Simulation summary

With LDA, we obtain for hexagonal InSc3 a local spin moment on Sc of 0.20 Bohr magnetons. When it is measured, the ordered moment is 0.066 μB (for Sc, magnetisation).
Calculations on cubic Laves phase Co2Sc with r2SCAN+rVV10 yield a local spin moment on Sc of 0.42 Bohr magnetons and a local spin moment on Co of 1.51 Bohr magnetons.
Calculations on AlSc2 (P6_3/mmc, hexagonal) with AM05 yield a local spin moment on Sc of 0.00 Bohr magnetons.
Calculations on hcp Sc (P63/mmc) with revPBE+D3 yield a local spin moment on Sc of 0.00 Bohr magnetons.